First-principles data

Within PET-OMAD-S+D3(BJ) (machine-learned potential), 2H-tungsten(IV) sulfide is found to have a volume per atom of 16.5 Å³ per atom. Experimentally, WS2 (P63/mmc) has a volume of 17.68 Å³/atom (diffraction).

BaPtSn2Si [I4mm] was studied in PBEsol, where its volume per atom equals 23.8 Å³ per atom.